Q: What does MACE-MPA-0 (machine-learned potential) give for AgCu2Ni (R3m, rhombohedral)?
A: The volume is 13.4 Å3/atom.

Task: estimate the r2SCAN meta-GGA result for Cd3GaPd8 (P1, triclinic).
Answer: volume 15.9 Å3/atom

Q: What does SevenNet-l3i5 (machine-learned potential) give for IrLaRhSb2 (P4/nmm, tetragonal)?
A: The volume is 22.2 Å3/atom.

Task: estimate the MACE-MPA-0 (machine-learned potential) result for SrCoIrGe2 (F222).
Answer: volume 18.9 Å3/atom

Task: estimate the HSE06+D3(BJ) result for PtS4Sn (C2/m, monoclinic).
Answer: volume 19.7 Å3/atom

Task: estimate the DFT (PBEsol) result for Co2Ir (P-6m2, hexagonal) (remark: not the ground state).
Answer: volume 11.9 Å3/atom

Q: What does DFT (PBEsol) give for Co3MoPt3Ti (P-4m2, tetragonal)?
A: The volume is 13.3 Å3/atom.

Task: estimate the r2SCAN meta-GGA result for Cu4Ni (I4/m, tetragonal).
Answer: volume 11.2 Å3/atom

Task: estimate the DFT (PBEsol) result for Cr5V3 (Im-3m, cubic).
Answer: volume 11.8 Å3/atom

Task: estimate the r2SCAN meta-GGA result for PbRh2Sn3 (Fmm2, orthorhombic).
Answer: volume 20.3 Å3/atom

Q: What does HSE06 hybrid DFT give for zirconium titanate (I4_1md, tetragonal)?
A: The volume is 11.5 Å3/atom.

Q: What does r2SCAN+D3(BJ) give for ZrS3 (P21/m)?
A: The volume is 20.8 Å3/atom.

Task: estimate the DFT (PBEsol) result for TiNi2Al5 (I4/mmm).
Answer: volume 13.6 Å3/atom

Task: estimate the DFT (PBEsol) result for Y4SiPTe2 (P2/m).
Answer: volume 25.6 Å3/atom

Task: estimate the PET-MAD-S 1.6 (machine-learned potential) result for AsCa2CdSb (Cmc2_1, orthorhombic).
Answer: volume 27.8 Å3/atom

Q: What does PET-OMat-S (machine-learned potential) give for Ba3Pd2Zn4 (C2/m, monoclinic)?
A: The volume is 28.0 Å3/atom.

Task: estimate the MACE-MPA-0 (machine-learned potential) result for Ni5Ti3 (Amm2, orthorhombic).
Answer: volume 12.6 Å3/atom

Task: estimate the DFT (PBEsol) result for CsHf4K3Te8 (R3m, rhombohedral).
Answer: volume 30.7 Å3/atom

Task: estimate the PET-MAD-S 1.6 (machine-learned potential) result for InRu4Sc5 (P4/mmm, tetragonal).
Answer: volume 17.5 Å3/atom

Q: What does r2SCAN meta-GGA give for CuFeHf2 (P4/mmm, tetragonal)?
A: The volume is 16.3 Å3/atom.

Task: estimate the PET-OMat-S (machine-learned potential) result for Al2BGa2P5 (Cm, monoclinic).
Answer: volume 18.8 Å3/atom

Task: estimate the DFT (PBEsol) result for K2Ni3Se4 (Fddd, orthorhombic).
Answer: volume 22.4 Å3/atom

Task: estimate the DFT (PBEsol) result for Cd3Zn2S5 (Cm).
Answer: volume 22.4 Å3/atom

Task: estimate the DFT (PBEsol) result for Hf2Mg3Sb8SrZr2 (C2/m, monoclinic).
Answer: volume 26.0 Å3/atom

Q: What does DFT (PBEsol) give for Al3CoNi2Ru2 (R3m, rhombohedral)?
A: The volume is 12.2 Å3/atom.

Task: estimate the r2SCAN meta-GGA result for C3MoTi3 (Cmcm, orthorhombic).
Answer: volume 11.3 Å3/atom

Task: estimate the MS0 result for Al4InN5 (I4/m, tetragonal).
Answer: volume 9.2 Å3/atom

Task: estimate the DFT (PBEsol) result for mercury(II) telluride (C2, monoclinic).
Answer: volume 29.9 Å3/atom
In the lab, HgTe (F-43m) shows a volume of 34.01 Å³/atom (diffraction).

Task: estimate the PET-OMat-S (machine-learned potential) result for Au2Mg2Y (I4/mmm, tetragonal).
Answer: volume 21.7 Å3/atom

Task: estimate the DFT (PBEsol) result for CdHgZn6Te8 (Cm).
Answer: volume 29.5 Å3/atom

Task: estimate the MACE-MPA-0 (machine-learned potential) result for CoHf12Pt3 (Fm-3, cubic).
Answer: volume 19.6 Å3/atom

Q: What does DFT-LDA give for AlGe2Sb (I-42d, tetragonal)?
A: The volume is 25.5 Å3/atom.